Calculated properties

Compound; Symmetry; System; Functional; Remark; Result; observed
MoAl5; P-1; -; DFT (r2SCAN); -; "cell parameter a 4.901 Å; unit cell dimension b 4.902 Å; cell parameter along the c axis 9.183 Å"; -
ordered InP0.75As0.25; Amm2; neutral In vacancy (V_In) (next to 1 As and 3 P), vs. pure elements, 32 atoms/cell; PW91; doubtful: it includes the strain energy of another functional's geometry; defect formation energy 3.3 eV; -
(100)-oriented LiBeP surface; P4/nmm; 7.2 Å thin film; HSE06@PBE; -; calculated E_g (direct) 2.580 eV; -
Ga4PAsSb2; P1; neutral As vacancy (V_As), vs. pure elements, 32 atoms/cell; MACE-MPA-0 (machine-learned potential); -; defect formation energy 1.8 eV; -
LiAl; -; (110) film, about 11 Å thick; DFT (r2SCAN); -; work function 4.1 eV; -
Janus SnSSe; P3m1; sheet, 2 layers; r2SCAN+D3(BJ); -; calculated E_g (direct) 1.540 eV; -
CrB-type NiB; -; neutral B vacancy (V_B), 24-atom supercell; DFT (r2SCAN); -; DOS within ~0.4 eV of E_F 0.339 states/eV per atom; -
(11-20)-oriented La2O2Se surface; P-3m1; 4.0 Å thin film; DFT (PBE); doubtful: it includes the strain energy of another functional's geometry; surface energy γ 0.7 J m⁻²; -
MnSe; R-3m; substitutional Fe impurity at the Mn site (Fe_Mn), 1 in every 14 substituted; DFT (PBE); -; ΔE_sub 0.9 eV; -
(11-20)-oriented InGaPSb surface; P3m1; 8.4 Å thin film; DFT (r2SCAN); -; calculated bandgap energy 1.2 eV; -
(100)-oriented theta-Al2O3 surface; -; 17.4 Å thin film; GLLB-SC; -; calculated bandgap energy 7.8 eV; bulk Al2O3 (θ, C2/m): band gap 7.4 eV
ordered Si0.125Ge0.875; Amm2; substitutional B impurity at the Ge site (B_Ge) (site 2 of 5), 1 in every 28 substituted; PET-MAD-S 1.6 (machine-learned potential); -; ΔE_sub 0.6 eV; -
vacancy-ordered double perovskite Cs2SnCl6; Fm-3m; (111) surface, 17.9 Å film; HSE06@PBE; -; ionisation energy 7.8 eV; -
CoPtCu; P3m1; -; DFT (PBEsol); -; "cell parameter a 2.639 Å; cell parameter along the c axis 6.266 Å"; -
ZrNCl; R-3m; 2D sheet, 1-layer; r2SCAN+rVV10; -; ionisation energy 6.9 eV; -
InGa2Sb3; Cm; -; SevenNet-0 (machine-learned potential); -; ΔE_f -0.1 eV per atom; -
(010)-oriented ordered GeS0.2Te0.8 surface; Cm; 4.1 Å thin film; DFT-LDA; -; surface energy γ 0.4 J m⁻²; -
PdNiSi; P31m; neutral Ni-on-Pd antisite, 27-atom cell; PW91; -; DOS within ~0.4 eV of E_F 0.237 states/eV per atom; -
NiCuIn; P3m1; -; PET-OMat-S (machine-learned potential); -; ΔE_f 0.0 eV per atom; -
Zn5S2Se2Te; Imm2; (100) surface, 4.0 Å film; DFT (r2SCAN); -; electron affinity 3.1 eV; -
ordered Ga0.5Al0.5P; Cm; neutral P vacancy (V_P) (site 3 of 6), vs. pure elements, 36 atoms/cell; DFT (PBEsol); -; defect formation energy 3.8 eV; -
LuInAsCl; -; neutral As-on-In antisite defect (As_In) in a sheet, 36-atom supercell; DFT (PBEsol); -; "thickness d from the bottommost to the topmost atom 5.046 Å; mean outward NN displacement Δr around the defect 0.109 Å; largest atomic shift in the host crystal 0.285 Å"; -
Sr2HfTiO6; I4/m; substitutional N impurity at the O site (N_O) (6-fold site), N doping level: 16.7%; PBE+U; -; "total spin moment m_s of the cell 1 Bohr magnetons; maximum atom-resolved spin moment 0.744 Bohr magnetons"; -
LaYH6O6; P-6; neutral H vacancy (site 2 of 2), 28-atom cell; DFT (PBEsol); -; "calculated largest E_g near the Fermi energy 3.619 eV; calculated highest occupied to lowest unoccupied eigenvalue gap 0.000 eV"; -
(100)-oriented ordered W0.2Mo0.8 surface; C2/m; 12.9 Å thin film; BLYP; doubtful: it includes the strain energy of another functional's geometry; surface energy γ 2.3 J m⁻²; -
(111)-oriented Al3Ag surface; Pm-3m; 9.3 Å thin film; revPBE; -; DOS within ~0.2 eV of E_F 0.365 states/eV per atom; -
PrYH6; P4/mmm; -; PBEsol+U; -; magnetic moment 0.3 Bohr magnetons per atom; -
SnGeSe3S; Pm; -; optB88-vdW; -; mean atomic volume 24 Å^3/atom; -
MoSSe; P-3m1; 2D sheet, 2L; DFT-LDA; -; ionisation energy 6.0 eV; -
(100)-oriented Ag3Sb surface; Pmmn; 12.0 Å thin film; PBE+D3(BJ); doubtful: it includes the strain energy of another functional's geometry; surface energy γ 1.0 J m⁻²; -
Al3GaO6; R3; Cd substituting for Ga, 1 in 4; r2SCAN0; -; "calculated largest E_g near the Fermi energy 6.103 eV; calculated highest occupied to lowest unoccupied eigenvalue gap 0.000 eV; total spin moment m_s of the cell 1 Bohr magnetons; maximum atom-resolved spin moment 0.142 Bohr magnetons"; Al3GaO6 (alloy, R-3c): band gap 7.88 eV (film, XPS energy-loss onset)
Cs2PtCl5F; I4mm; -; DFT (r2SCAN); doubtful; hole effective mass m_h* harmonically averaged over directions 3.553 m0; -